Calculated properties

When LuNiC2 (Amm2) is measured, a = 3.451, b = 4.479, c = 5.986 Å (single crystal, 298 K, single-crystal XRD, on the paper's own axes). r2SCAN+rVV10 predicts that orthorhombic LuNiC<sub>2</sub> (Amm2) has a cell length a of 3.440 Å, a b-axis lattice constant of 4.448 Å and a lattice constant c of 5.910 Å.
When Eu2ZnGe2OS6 (P-421m) is measured, a = 9.397, c = 6.159 Å (powder XRD). r2SCAN+D3 gives tetragonal Eu<sub>2</sub>ZnGe<sub>2</sub>OS<sub>6</sub> (P-42<sub>1</sub>m) a cell length a of 9.314 Å and a lattice constant c of 6.109 Å.